Computed values

Task: estimate the HSE06@PBE result for KHF2 (I4/mcm, tetragonal) ((110) plane strained biaxially by +2.4%, remaining dimensions unchanged).
Answer: computed Eg^dir 9.519 eV

Task: estimate the MS2 result for a sheet of P (biaxially strained in plane by +1.6%).
Answer: computed Eg^dir 1.610 eV

Task: estimate the PBEsol result for KLaTi2O6 (Amm2, orthorhombic) (P = 2 GPa) (remark: doubtful).
Answer: computed Eg^dir 2.064 eV

Task: estimate the PBEsol result for BaFCl (F-43m, cubic).
Answer: computed Eg^dir 6.066 eV

Q: What does r²SCAN give for Sn3N4 (P31c)?
A: The computed Eg^dir is 0.504 eV.
Measurements on Sn3N4 (Fd-3m) find a band gap of 1.6 eV (powder, soft X-ray absorption and emission spectroscopy).

Q: What does GLLB-SC give for Mo4SeTe7 (P3m1)?
A: The computed Eg^dir is 0.801 eV.

Task: estimate the HSE06@PBE result for Pb2SeSO6 (Pm, monoclinic) ((010) biaxial strain, ε = +1%).
Answer: computed Eg^dir 4.122 eV

Q: What does PBEsol give for HfSnO4 (P21) (on the lattice of HfTiO4)?
A: The computed Eg^dir is 3.437 eV.

Q: What does r²SCAN give for wurtzite BP?
A: The computed Eg^dir is 2.941 eV.
Measurements on BP (F-43m) find a smallest direct gap of 4.25 eV (film, photo- and electroreflectance).

Task: estimate the HSE06 result for In2GaP3 (Imm2).
Answer: computed Eg^dir 1.793 eV

Task: estimate the LAK result for a sheet of TiSnF8 (-1% biaxial strain in its plane).
Answer: computed Eg^dir 4.474 eV

Q: What does HSE06 give for SrTiO2Se (Pmm2, orthorhombic)?
A: The computed Eg^dir is 2.268 eV.

Q: What does LDA give for a sheet of Bi2S3?
A: The computed Eg^dir is 1.367 eV.

Task: estimate the HSE06 result for ScYAl2N4 (Pm, monoclinic).
Answer: computed Eg^dir 3.929 eV

Q: What does mBJ give for Mg2CdZnS4 (P4mm)?
A: The computed Eg^dir is 2.773 eV.

Q: What does HSE03 give for HfZrTiSiO8 (I-4m2, tetragonal)?
A: The computed Eg^dir is 5.090 eV.